CrNi5 (space group C2/m) (face: (3 1 0)) was studied in r2SCAN+rVV10, with faces that a learned potential relaxed and DFT didn't, where its energy of formation of a 5 nm nanocrystal based on surface slabs optimised with an ML potential instead of DFT equals 0.267 eV atom⁻¹. Within r2SCAN+U, Sr8Cu7ZnF32 (space group Immm) (remark: the magnetic order is undecided) is found to have a largest atom-resolved magnetic moment of 0.79 μB, a magnetization of 0.02 T and an energy by which FM order is favored over the best competing order of -1 meV per magnetic atom. Within DFT-r2SCAN, Ti3NbN4 (space group Pm-3m) is found to have a formation energy per atom of -1.74 eV atom⁻¹. Mg5ZnO6 (space group C2/m) was studied in DFT-HSE06, where its formation energy per atom equals -2.57 eV atom⁻¹. BaNb2O6 (barium metaniobate) (space group Pmma) was studied in r2SCANh, where its magnetic moment per atom equals 0.00 μ_B/atom. TiNbSbO6 (space group P-1) was studied in DFT-HSE06, where its theoretical min. direct gap equals 3.44 eV. Dilute-limit Se incorporation in TiV2C2 (space group Immm) was studied in DFT-r2SCAN, where its ΔH_sol(Se on C site) equals 2.26 eV, its enthalpy of solution of Se substituting for C at the solubility limit equals 4.33 eV and its misfit volume of substitutional selenium on the carbon sublattice equals 14.0 Å³. BaAu2SiSe4 (space group I222) was studied in r2SCAN+rVV10, where its mass per unit volume equals 6.74 g/cm³, its formation energy ΔEcp relative to the most competing phases equals 26 meV atom⁻¹ and its crystal binding energy relative to isolated atoms equals 4.03 eV atom⁻¹. Within DFT-r2SCAN, a (105)-oriented surface of Fe3Pt2 (space group I4/mmm) is found to have a work function of 4.76 eV. MnCo4Ge6 (space group P-3m1) was studied in DFT-r2SCAN, where its bulk modulus B equals 101 GPa. Within DFT-r2SCAN, Cu2InAlSeS3 (space group P1) is found to have an atomic volume of 20.5 Å³/atom. Within RPA, on RPBE's structures, a (0001)-oriented surface of Sr2PdZn (space group R3m) is found to have an E_ads^RPA(CO) of -0.38 eV. Within DFT-r2SCAN, dilute-limit Au incorporation in PtSi2 (space group Pnnm) is found to have an enthalpy of dissolution per Au atom of 0.28 eV, a dissolution energy of gold at saturation of 0.30 eV and a change in crystal volume on incorporating a single gold impurity of 3.5 Å³. Measurements on GeSe (Pnma) find a volume of 22.57 Å³/atom (diffraction). orthorhombic germanium(II) selenide was studied in vdW-DF-cx, where its atomic volume equals 22.4 Å³/atom. Within r2SCAN+rVV10, ordered HgI1.5Br0.5 (space group Cm) is found to have an atomic volume of 37.5 Å³/atom. Zr2Fe3Al (space group P6_3/mmc) was studied in DFT-r2SCAN, where its largest atom-resolved magnetic moment equals 2.33 μB, its magnetization equals 0.00 T, its absolute DOS spin polarization at EF equals 0.00 % and its energy by which FM order is favored over the best competing order equals -15 meV per magnetic atom. Within DFT-r2SCAN, Hg5In2S8 (space group I-4m2) is found to have a bulk modulus B of 43 GPa. A (10-11)-oriented surface of Ti3TaIn2C2 (space group P3m1) was studied in r2SCAN+rVV10, where its surface energy γ equals 2.36 J/m2. Ir7MoN16 (space group P1) was studied in HSEsol, where its magnetic moment per atom equals 0.00 μ_B/atom. Within DFT-r2SCAN, a (11-20)-oriented surface of Cd2GeO4 (cadmium orthogermanate) (space group R-3) is found to have an E_vac − E_VBM of 7.17 eV. Within DFT-r2SCAN, Rb3SnBr6 (space group R-3) is found to have a theoretical min. direct gap of 0.90 eV. Experimentally, ZnIn2Te4 (I-4) has a smallest direct gap of 1.87 eV (reflectivity) and a band gap of 1.4 eV (roughly, a direct gap, at an unstated temperature, by optical absorption). Within DFT-HSE06, defect chalcopyrite zinc indium telluride is found to have a theoretical min. direct gap of 1.72 eV and a theoretical Eg (with SOC) of 1.41 eV. Within r2SCAN+rVV10, KCuSc2Se4 (space group Cmcm) is found to have an atomic volume of 22.7 Å³/atom. Within the study of doping limits (r2SCAN+rVV10, against HSE06's band edges), NaPrTe2 (space group Fd-3m) is found to have an n-type pinning energy below the CBM of -0.57 eV and an E_pin(p-type) − E_VBM of 0.29 eV.